Simulation summary

formula  space group  case  experimental value  functional  remark  volume [Å^3/atom]
SrAu2Al2  P4/nmm  -  -  MACE-MPA-0 (machine-learned potential)  -  22
ZrPd3  Pm-3m  -  ZrPd3 (P63/mmc): volume = 15.74 Å³/atom (diffraction)  SCAN  -  16
niobium (Nb)  Im-3m  under uniaxial strain of -1% in the [001] direction  unstrained Nb (Im-3m): volume = 18.07 Å³/atom (diffraction)  ADP (force field)  -  18
Mn7Ni  I4/mmm  -  -  PBEsol  not the ground state; doubtful  10
Mn3Co5Pd2  P3m1  -  -  PET-OMat-S (machine-learned potential)  -  12
Sc6In2BN  P4/mmm  -  -  SevenNet-0 (machine-learned potential)  -  19
B6As5Sb  Pm  (100) biaxial strain, ε = -2%  -  r²SCAN  -  14
Cr2RhPt  Cmmm  -  -  rev-vdW-DF2  not the ground state; doubtful  13
RbTlCu2H4  F-43m  -  -  r2SCAN-L  -  14
ScIr2Ga  Fm-3m  -  -  LDA  -  15
CdCu3O4  R-3m  -  -  SevenNet-l3i5 (machine-learned potential)  -  10
Mg3VNi4  R-3m  -  -  PBEsol  -  13
GaSc4N5  R-3m  -  -  PET-OMat-S (machine-learned potential)  -  11
WRu8  I4/mmm  -  -  PET-OMat-S (machine-learned potential)  -  14
Rb2InGaAs2O  Cm  at 2 gigapascals  -  r²SCAN  -  25
AuMg5Ga4  R-3m  -  -  PBEsol  -  19